Computed values

Sc7Pd3H8 in P4/mmm, element: H by r2SCAN, harmonic -> lowest zone-center optical phonon frequency from r2SCAN (imaginary modes shown as negative) 56 cm^-1, highest q = 0 phonon frequency from the analytic part of the r2SCAN dynamical matrix 1251 cm^-1, r2SCAN frequency of the softest cell-doubling mode (imaginary shown as negative) 28 cm^-1, max. imag. phonon freq. (r2SCAN, listed as negative, 0 if none) 0 cm^-1, highest r2SCAN phonon frequency 1300 cm^-1, mean vibrational frequency from the r²SCAN functional 596 cm^-1
KBi2VO6 in Cc by r2SCAN+rVV10, harmonic -> lowest zone-center optical phonon frequency from r2SCAN (imaginary modes shown as negative) 44 cm^-1, highest q = 0 phonon frequency from the analytic part of the r2SCAN dynamical matrix 872 cm^-1, r2SCAN frequency of the softest cell-doubling mode (imaginary shown as negative) 30 cm^-1, max. imag. phonon freq. (r2SCAN, listed as negative, 0 if none) 0 cm^-1, highest r2SCAN phonon frequency 892 cm^-1, mean vibrational frequency from the r²SCAN functional 304 cm^-1
Sc10Ti13N27 in C2/m by r2SCAN, harmonic -> lowest zone-center optical phonon frequency from r2SCAN (imaginary modes shown as negative) -70 cm^-1, highest q = 0 phonon frequency from the analytic part of the r2SCAN dynamical matrix 711 cm^-1, r2SCAN frequency of the softest cell-doubling mode (imaginary shown as negative) -113 cm^-1, max. imag. phonon freq. (r2SCAN, listed as negative, 0 if none) -113 cm^-1, highest r2SCAN phonon frequency 726 cm^-1
Al2W3N6 in Cm by r2SCAN, harmonic -> lowest zone-center optical phonon frequency from r2SCAN (imaginary modes shown as negative) 208 cm^-1, highest q = 0 phonon frequency from the analytic part of the r2SCAN dynamical matrix 804 cm^-1, r2SCAN frequency of the softest cell-doubling mode (imaginary shown as negative) 85 cm^-1, max. imag. phonon freq. (r2SCAN, listed as negative, 0 if none) 0 cm^-1, highest r2SCAN phonon frequency 823 cm^-1, mean vibrational frequency from the r²SCAN functional 467 cm^-1
LiBiS2 in P-3m1 by r2SCAN+rVV10, harmonic -> lowest zone-center optical phonon frequency from r2SCAN (imaginary modes shown as negative) 65 cm^-1, highest q = 0 phonon frequency from the analytic part of the r2SCAN dynamical matrix 315 cm^-1, r2SCAN frequency of the softest cell-doubling mode (imaginary shown as negative) 19 cm^-1, max. imag. phonon freq. (r2SCAN, listed as negative, 0 if none) 0 cm^-1, highest r2SCAN phonon frequency 377 cm^-1, mean vibrational frequency from the r²SCAN functional 160 cm^-1
TcN (technetium mononitride) in Pm-3m by r2SCAN, harmonic -> lowest zone-center optical phonon frequency from r2SCAN (imaginary modes shown as negative) -32 cm^-1, highest q = 0 phonon frequency from the analytic part of the r2SCAN dynamical matrix 524 cm^-1, r2SCAN frequency of the softest cell-doubling mode (imaginary shown as negative) -93 cm^-1, max. imag. phonon freq. (r2SCAN, listed as negative, 0 if none) -93 cm^-1, highest r2SCAN phonon frequency 776 cm^-1
CuS2 (copper disulfide) in C2/m by r2SCAN+rVV10, harmonic -> lowest zone-center optical phonon frequency from r2SCAN (imaginary modes shown as negative) 72 cm^-1, highest q = 0 phonon frequency from the analytic part of the r2SCAN dynamical matrix 533 cm^-1, r2SCAN frequency of the softest cell-doubling mode (imaginary shown as negative) 46 cm^-1, max. imag. phonon freq. (r2SCAN, listed as negative, 0 if none) 0 cm^-1, highest r2SCAN phonon frequency 533 cm^-1, mean vibrational frequency from the r²SCAN functional 208 cm^-1 [experiment: CuS2 (Pa-3): highest zone-centre phonon = 512 cm⁻¹ (powder, Raman scattering in a diamond anvil cell)]
Pb3(PO4)2 (lead orthophosphate) in C2/c by r2SCAN, harmonic -> lowest zone-center optical phonon frequency from r2SCAN (imaginary modes shown as negative) 33 cm^-1, highest q = 0 phonon frequency from the analytic part of the r2SCAN dynamical matrix 1053 cm^-1, r2SCAN frequency of the softest cell-doubling mode (imaginary shown as negative) 16 cm^-1, max. imag. phonon freq. (r2SCAN, listed as negative, 0 if none) 0 cm^-1, highest r2SCAN phonon frequency 1100 cm^-1, mean vibrational frequency from the r²SCAN functional 395 cm^-1
CaFe4As12 skutterudite by r2SCAN, harmonic -> lowest zone-center optical phonon frequency from r2SCAN (imaginary modes shown as negative) 52 cm^-1, highest q = 0 phonon frequency from the analytic part of the r2SCAN dynamical matrix 306 cm^-1, r2SCAN frequency of the softest cell-doubling mode (imaginary shown as negative) -52 cm^-1, max. imag. phonon freq. (r2SCAN, listed as negative, 0 if none) -52 cm^-1, highest r2SCAN phonon frequency 306 cm^-1
Hf12Re3Ir49 in Fm-3m by r2SCAN, harmonic -> lowest zone-center optical phonon frequency from r2SCAN (imaginary modes shown as negative) 80 cm^-1, highest q = 0 phonon frequency from the analytic part of the r2SCAN dynamical matrix 208 cm^-1, r2SCAN frequency of the softest cell-doubling mode (imaginary shown as negative) 67 cm^-1, max. imag. phonon freq. (r2SCAN, listed as negative, 0 if none) 0 cm^-1, highest r2SCAN phonon frequency 208 cm^-1, mean vibrational frequency from the r²SCAN functional 144 cm^-1
GaAsSe in Pm by r2SCAN, harmonic -> lowest zone-center optical phonon frequency from r2SCAN (imaginary modes shown as negative) 66 cm^-1, highest q = 0 phonon frequency from the analytic part of the r2SCAN dynamical matrix 287 cm^-1, r2SCAN frequency of the softest cell-doubling mode (imaginary shown as negative) 23 cm^-1, max. imag. phonon freq. (r2SCAN, listed as negative, 0 if none) 0 cm^-1, highest r2SCAN phonon frequency 296 cm^-1, mean vibrational frequency from the r²SCAN functional 160 cm^-1
LaF3 in Pm-3n by r2SCAN, harmonic -> lowest zone-center optical phonon frequency from r2SCAN (imaginary modes shown as negative) 132 cm^-1, highest q = 0 phonon frequency from the analytic part of the r2SCAN dynamical matrix 538 cm^-1, r2SCAN frequency of the softest cell-doubling mode (imaginary shown as negative) 71 cm^-1, max. imag. phonon freq. (r2SCAN, listed as negative, 0 if none) 0 cm^-1, highest r2SCAN phonon frequency 538 cm^-1, mean vibrational frequency from the r²SCAN functional 231 cm^-1
CuMgCdInSe4 in I-4 by r2SCAN+rVV10, harmonic -> lowest zone-center optical phonon frequency from r2SCAN (imaginary modes shown as negative) 51 cm^-1, highest q = 0 phonon frequency from the analytic part of the r2SCAN dynamical matrix 288 cm^-1, r2SCAN frequency of the softest cell-doubling mode (imaginary shown as negative) 35 cm^-1, max. imag. phonon freq. (r2SCAN, listed as negative, 0 if none) 0 cm^-1, highest r2SCAN phonon frequency 302 cm^-1, mean vibrational frequency from the r²SCAN functional 148 cm^-1
Au3GaO4 in Cmmm by r2SCAN, harmonic -> lowest zone-center optical phonon frequency from r2SCAN (imaginary modes shown as negative) 71 cm^-1, highest q = 0 phonon frequency from the analytic part of the r2SCAN dynamical matrix 729 cm^-1, r2SCAN frequency of the softest cell-doubling mode (imaginary shown as negative) -40 cm^-1, max. imag. phonon freq. (r2SCAN, listed as negative, 0 if none) -40 cm^-1, highest r2SCAN phonon frequency 739 cm^-1
NbPO5 (niobium oxide phosphate) in C222_1 by r2SCAN, harmonic -> lowest zone-center optical phonon frequency from r2SCAN (imaginary modes shown as negative) 105 cm^-1, highest q = 0 phonon frequency from the analytic part of the r2SCAN dynamical matrix 1077 cm^-1, r2SCAN frequency of the softest cell-doubling mode (imaginary shown as negative) 47 cm^-1, max. imag. phonon freq. (r2SCAN, listed as negative, 0 if none) 0 cm^-1, highest r2SCAN phonon frequency 1159 cm^-1, mean vibrational frequency from the r²SCAN functional 495 cm^-1
TaMo2GaB4 in Pmmm by r2SCAN, harmonic -> lowest zone-center optical phonon frequency from r2SCAN (imaginary modes shown as negative) 129 cm^-1, highest q = 0 phonon frequency from the analytic part of the r2SCAN dynamical matrix 787 cm^-1, r2SCAN frequency of the softest cell-doubling mode (imaginary shown as negative) 43 cm^-1, max. imag. phonon freq. (r2SCAN, listed as negative, 0 if none) 0 cm^-1, highest r2SCAN phonon frequency 800 cm^-1, mean vibrational frequency from the r²SCAN functional 399 cm^-1